Computed values

DFT (PBEsol) run on ScInN2 (R-3m), -1.5% uniaxial strain along [0001] finished: volume = 11.7 Å³/atom
MACE-MPA-0 (machine-learned potential) run on Al3 Ni1 Pt4 (P3m1) finished: volume = 14.6 Å³/atom
DFT (PBEsol) run on As4 Co1 Cr3 (P2/m) finished: volume = 14.8 Å³/atom
DFT (PBEsol) run on S3 Se1 Zn4 (P-43m) finished: volume = 20.0 Å³/atom
SCAN run on Na3ScF6 (Fm-3m) finished: volume = 14.1 Å³/atom; vs observed: Na3ScF6 (P21/c): volume = 13.20 Å³/atom (diffraction)
SevenNet-l3i5 (machine-learned potential) run on B1 GaN finished: volume = 9.8 Å³/atom; vs observed: GaN (P63mc): volume = 11.52 Å³/atom (diffraction)
DFT (r2SCAN) run on Ba4 K1 O1 Sb3 (I4/mcm), -0.75% biaxial strain in the (010) plane finished: volume = 36.4 Å³/atom
vdW-DF-C09 run on RuO4 (C2/c) finished: volume = 14.0 Å³/atom
SevenNet-l3i5 (machine-learned potential) run on As1 Co1 Pd1 Sb1 (Pmm2) finished: volume = 17.3 Å³/atom
PET-MAD-S 1.6 (machine-learned potential) run on calcite-type GaBO3, +2% biaxial strain in the (10-10) plane finished: volume = 8.8 Å³/atom; vs observed: unstrained GaBO3 (R-3c): volume = 8.53 Å³/atom (100 K, diffraction)
DFT-LDA run on MgZn (Pm-3m) finished: volume = 16.3 Å³/atom
DFT-LDA run on Cl2 I1 K3 (P-6m2) finished: volume = 31.8 Å³/atom
DFT (PBEsol) run on C6 Si1 Ta5 V2 (R3m), +3% biaxial strain in the (0001) plane finished: volume = 11.6 Å³/atom
PET-OMat-S (machine-learned potential) run on Ca1 Hf2 O6 Sr1 (P4/mmm) finished: volume = 14.0 Å³/atom
DFT (PBEsol) run on gamma-CuBr (F-43m), +1% biaxial strain in the (111) plane finished: volume = 22.2 Å³/atom; vs observed: unstrained CuBr (F-43m): volume = 23.03 Å³/atom (diffraction)
PBE+D4 run on Ca1 Cu1 O1 Te1 (Pmmm) finished: volume = 22.5 Å³/atom
MACE-MPA-0 (machine-learned potential) run on Fe1 Ga2 Ni1 Sm1 (I-4m2) (remark: not the ground state) finished: volume = 17.3 Å³/atom
DFT (PBEsol) run on Fe2 O6 Sr1 Ti1 (R32) (remark: not the ground state) finished: volume = 10.4 Å³/atom
DFT-LDA run on C2 Si1 Zr1 (P-6m2) finished: volume = 12.9 Å³/atom
DFT (PBEsol) run on Hf1 O8 Ti1 Zr2 (I-4), +1% uniaxial strain along [001] finished: volume = 10.9 Å³/atom
DFT (PBE) run on Tl3NbSe4 (I-43m) finished: volume = 32.5 Å³/atom
PET-OMat-S (machine-learned potential) run on zinc-blende ZnS (F-43m) finished: volume = 20.2 Å³/atom; vs observed: volume = 19.09 Å³/atom (diffraction)
optB88-vdW run on Nb2 O5 (Pmmn) finished: volume = 14.4 Å³/atom; vs observed: Nb2 O5 (C2/c): volume = 11.91 Å³/atom (diffraction)
DFT (PBE) run on CdCO (I212121) finished: volume = 17.8 Å³/atom
DFT (PBEsol) run on Ge1 N2 Zn1 (R3m), at 3 GPa finished: volume = 11.4 Å³/atom; vs observed: Ge1 N2 Zn1 (Pna21) at ambient pressure: volume = 11.40 Å³/atom (diffraction)
SevenNet-l3i5 (machine-learned potential) run on Al2 C1 O1 (P-6m2) finished: volume = 10.7 Å³/atom
DFT (PBEsol) run on Co1 O2 Zn1 (P-6m2) finished: volume = 11.1 Å³/atom
PET-OMat-S (machine-learned potential) run on Bi1 Cd1 P1 Sn1 (R3m) finished: volume = 32.9 Å³/atom
PET-OMat-S (machine-learned potential) run on Ir1 O8 Ti1 W2 (Cmm2) (remark: doubtful: it relaxed to a cell whose proportions differ from the given one's by over 8%) finished: volume = 11.6 Å³/atom
DFT (PBEsol) run on NiCu2Zn (P4/mmm), at 4.5 GPa finished: volume = 11.2 Å³/atom; vs observed: NiCu2Zn (P4/mmm) at ambient pressure: volume = 12.01 Å³/atom (diffraction)
DFT (PBEsol) run on Mg2GeSiO6 (Cc) finished: volume = 10.5 Å³/atom
DFT (r2SCAN) run on B2 NiAl (Pm-3m) finished: volume = 11.8 Å³/atom; vs observed: volume = 11.96 Å³/atom (diffraction)